As measured, InN (P63mc) has a Vickers hardness of 11.2 GPa and a Debye temperature of 660 K (calorimetric, fit over narrow temperature range, heat capacity Debye fit). As measured, InN (P63mc) has a C44 of 55 GPa (film, grazing-incidence inelastic x-ray scattering). wurtzite InN (P63mc) was studied in LDA (remark: doubtful), where its elastic modulus C44 equals 48.98 GPa, its νH equals 0.334, its estimated Vickers hardness (empirical correlation) equals 8.300 GPa, its longitudinal wave speed cL in a polycrystal equals 5.555 km/s, its speed of sound (shear waves, polycrystal) equals 2.775 km/s and its θD from the mean sound velocity equals 375.9 K.
Within PBE, orthorhombic Ga2SeTe (Fmmm, no. 69) is found to have a unit-cell parameter a of 6.567 angstrom, a unit-cell parameter b of 11.33 angstrom, a c of 11.44 angstrom, a mass density of 5.402 g/cm³ and an average nearest-neighbor distance of 2.725 angstrom.
orthorhombic AuCoCuFe (Pmm2, no. 25) was studied in PBE, where its density of states within about 0.2 eV of the Fermi energy equals 0.605 states/eV per atom, its mean Fermi velocity ⟨vF⟩ equals 4.180 10⁵ m/s, its spin polarisation near the Fermi level equals -45.57 % and its maximum local spin moment equals 2.856 Bohr magnetons.
Within LDA, trigonal Ge2SbSe5Y (P3m1, no. 156) (remark: doubtful: it includes the strain energy of another functional's geometry) is found to have a formation energy of -0.67 eV atom⁻¹.